Computed values

amorphous Si3N4, Os on Si's site by HSE06 hybrid DFT (remark: this method failed its lab check in oxides; a learned potential made the glass; often metastable) => standard deviation over sites of the +2/+1 transition level above the valence band edge 0.33 eV
Pa2Br8Cl (No. 12) by r²SCAN+rVV10 => magnetization 0.031 T
La2MnFeO6 (P-1) by r2SCAN meta-GGA => Curie transition temperature 261 K, mean-field ordering temperature 395 K, asymptotic Curie temperature 375 K, energy width of the spin-wave spectrum 126 meV, stiffness constant D in the magnon dispersion E = Dq² 101 meV Å², exchange stiffness 2.4 pJ/m
LaCuOSe (No. 129), r2SCAN-optimized structure by G0W0@PBE => calculated band-gap energy 2.73 eV [experimental value: band gap 2.82 eV]
AuGeSe (No. 29) by r2SCAN meta-GGA => principal component of the electric field gradient at the gold site -5.34 ×10²¹ V/m², gold electric field gradient (EFG) asymmetry parameter 0.41, unsigned quadrupole coupling constant (QCC) of Au 70.6 MHz, maximum gold nuclear quadrupole resonance (NQR) frequency 36.3 MHz
Ca3Mn4Ge4 (No. 217) by r²SCAN with spin–orbit coupling => magnetocrystalline anisotropy coefficient -0.63 MJ/m³, magnetocrystalline energy -0.22 meV per magnetic atom
foordite (SnNb2O6) by r²SCAN with spin–orbit coupling => undoped Seebeck coefficient at 900 K in the density-of-states scattering model 989 uV/K
Ba3Au2Al3 (No. 63) by r2SCAN meta-GGA => principal component of the electric field gradient at the gold site 25.0 ×10²¹ V/m², gold electric field gradient (EFG) asymmetry parameter 0.54, unsigned quadrupole coupling constant (QCC) of Au 331 MHz, maximum gold nuclear quadrupole resonance (NQR) frequency 173 MHz
Mo3Mn3Si2 (No. 155) by r²SCAN with spin–orbit coupling => Mo orbital moment for magnetization along [1 0.50 0.41] 0.005 μ_B, Mn orbital moment for magnetization along [1 0.50 0.41] 0.018 μ_B, Mo orbital moment for magnetization along [−0.85 −0.42 1] 0.001 μ_B, Mn orbital moment for magnetization along [−0.85 −0.42 1] 0.017 μ_B
a-O66.67Ti33.33, Nb-on-Ti substitution by HSE06 hybrid DFT (remark: this method failed its lab check; a learned potential made the glass; the carrier often lies away from the defect) => standard deviation over sites of the 0/-1 transition level above the valence band edge 0.16 eV, standard deviation over sites of the +1/-1 transition level above the valence band edge 0.08 eV
InGa2As3 (No. 9) by r²SCAN+rVV10 => rms displacement of As along the a axis at 298 K 0.090 angstrom, root-mean-square displacement of arsenic atoms along b at 298 K 0.089 angstrom, root mean square atomic displacement (As, ∥ c, 298 K) 0.090 angstrom
VPd2Pt (No. 11) by r²SCAN with spin–orbit coupling => orbital magnetic moment of vanadium with spins along the b axis 0.038 μ_B, orbital magnetic moment of platinum with spins along the b axis -0.004 μ_B, V orbital moment for magnetization along [0.55 0 1] 0.034 μ_B, Pt orbital moment for magnetization along [0.55 0 1] 0.038 μ_B
ordered CdTe0.25Se0.75 (No. 215), Cd vacancy, at the allowed chemical potentials that minimize its formation energy by r²SCAN+rVV10 with HSE06 band edges (remark: further charges may be stable) => midgap formation energy 1.93 eV
La3Au2In (No. 123), Au-197 Mossbauer data by r2SCAN meta-GGA => nuclear quadrupole splitting of Au 0.19 mm/s, principal component of the electric field gradient at the gold site 1.83 ×10²¹ V/m², gold electric field gradient (EFG) asymmetry parameter 0.00
C2H12Br4HgN2O (P21/m) by r²SCAN+rVV10 => principal component of the electric field gradient at the mercury site -14.2 ×10²¹ V/m², mercury electric field gradient (EFG) asymmetry parameter 0.77
Co3Ni12Ir (No. 123) by r2SCAN meta-GGA => principal component of the electric field gradient at the iridium site -3.59 ×10²¹ V/m², iridium electric field gradient (EFG) asymmetry parameter 0.00, unsigned quadrupole coupling constant (QCC) of Ir 70.7 MHz, maximum iridium nuclear quadrupole resonance (NQR) frequency 35.4 MHz
Ca2Pt4AgGe3 (P-4m2) by r2SCAN meta-GGA => principal component of the electric field gradient at the silver site 0.15 ×10²¹ V/m²
scheelite-type HfGeO4, Tb-on-Hf substitution, at the allowed chemical potentials that minimize its formation energy by r²SCAN with HSE06 band edges => midgap formation energy -0.24 eV
1L Bi2Se3 in contact with VS2 by r²SCAN+rVV10 with HSE06 band edges (remark: this method failed a lab check: a barrier's change between two contacts, against spectra) => electron injection barrier -0.011 eV
Sr2Pd3AuAl4 (No. 115) by r2SCAN meta-GGA => unsigned quadrupole coupling constant (QCC) of Au 229 MHz, maximum gold nuclear quadrupole resonance (NQR) frequency 115 MHz
Zn2Ni3O8 (No. 12), (201)-oriented surface, terminated by a half layer of Ni, with 2 O beneath, from the bulk band edges by r²SCAN+U => surface ionization potential (IP) 6.51 eV
Zr6IrAs2 (P-62m) by r2SCAN meta-GGA => principal component of the electric field gradient at the iridium site 41.7 ×10²¹ V/m², iridium electric field gradient (EFG) asymmetry parameter 0.00, unsigned quadrupole coupling constant (QCC) of Ir 823 MHz, maximum iridium nuclear quadrupole resonance (NQR) frequency 412 MHz
half-Heusler NbRuSb by GW (G0W0@r²SCAN) => calculated band gap with SOC 0.64 eV
Ba4AgP (No. 123) by r2SCAN meta-GGA => local magnetic moment on Ag -0.10 μ_B
chalcostibite CuSbS2 (No. 62) by GW (G0W0@r²SCAN) => calculated smallest valence-to-conduction band separation at the same k-point 1.61 eV, calculated band gap with SOC 1.57 eV, calculated lowest direct energy gap with spin–orbit effects 1.58 eV [experimental value: smallest direct gap 1.6 eV (300 K, optical absorption), band gap 1.5 eV (approximate)]
Au3SnP7 (No. 11), electron transport by r²SCAN with spin–orbit coupling (remark: The undoped crystal's own electrons and holes change the coefficient by 10 μV/K or more up to 10¹⁸ per cm³ at 300 K, up to 10¹⁹ at 600 K and up to 10²⁰ at 900 K, and the second set's often at heavier doping and lower temperature too. Those values hang on the gap, and on giving electrons and holes the same relaxation time. r2SCAN usually makes a gap too narrow. HSE06 gives these bands a gap of 0.47 eV) => maximum S²σ/τ at 900 K for abs(S) ≥ 100 μV/K 32 ×10¹⁰ W/(m K² s)
Na2ScCrS4 (P2/m) by r²SCAN with spin–orbit coupling => orbital magnetic moment of chromium with spins along the b axis -0.017 μ_B, Cr orbital moment for magnetization along [0.31 0 1] -0.018 μ_B
quadruple perovskite LaCu3Ru4O12 by r2SCAN meta-GGA => stiffness constant D in the magnon dispersion E = Dq² 500 meV Å², exchange stiffness 3.8 pJ/m
ordered CdGe0.5Si0.5As2 (No. 82), Si vacancy by HSE06 hybrid DFT (remark: further charges may be stable) => (2+/0) charge transition level above the VBM 0.02 eV, (2+/0) charge transition level below the CBM 0.99 eV
orthorhombic CaSO4(010)/cubic CsPbF3(100) by r²SCAN+rVV10 with HSE06 band edges (remark: this method missed its lab check) => conduction-band edge of CaSO4 above that of CsPbF3 2.15 eV
CuAu-ordered GaSb0.5As0.5 (No. 115), native Sb interstitial, at the allowed chemical potentials that minimize its formation energy by r²SCAN+rVV10 with HSE06 band edges => midgap formation energy 3.05 eV
tetragonal TaP(001)/cubic CdTe(100) interface by r²SCAN+rVV10 => interface dipole potential step ΔV 0.42 eV